Calculated properties

As measured, NaCl (Fm-3m) has a bulk modulus of 24.3 GPa. At the HSEsol level, rocksalt NaCl shows a bulk modulus of 27 GPa.

When Ca2N (R-3m) is measured, the bulk modulus is 45 GPa (synchrotron powder XRD in a diamond-anvil cell at room temperature). According to MS2, rhombohedral Ca2N in #166 has a bulk modulus of 36 GPa.

Experimentally, MgAg (Pm-3m) has a bulk modulus of 68.6 GPa (beta', single crystal, 77 K, from single-crystal elastic constants). At the AM05 level, B2 MgAg in #221 shows a bulk modulus of 71 GPa.

Experimentally, K2Mg(CO3)2 (R-3m) has a bulk modulus of 57 GPa (single crystal, synchrotron single-crystal XRD in a diamond-anvil cell). According to vdW-DF2, Reuss's bound, as under hydrostatic pressure, rhombohedral K2Mg(CO3)2 in #166 has a bulk modulus of 53 GPa.

According to B3LYP, tetragonal Li2B4O7 in #110 has a bulk modulus of 44 GPa.

At the r2SCAN+D4 level, brownmillerite-type Sr2Co2O5 in #46 shows a bulk modulus of 110 GPa.

Measurements on CaZrO3 (Pnma) find a bulk modulus of 154 GPa. According to HSE06+D3, orthorhombic CaZrO3 in #62 has a bulk modulus of 172 GPa.

As measured, Ti (P63/mmc) has a bulk modulus of 105.1 GPa (isothermal). According to PET-OMAD, Reuss's bound at 300 K, on a structure that the potential relaxed and DFT didn't, hexagonal close-packed Ti has a bulk modulus of 99 GPa.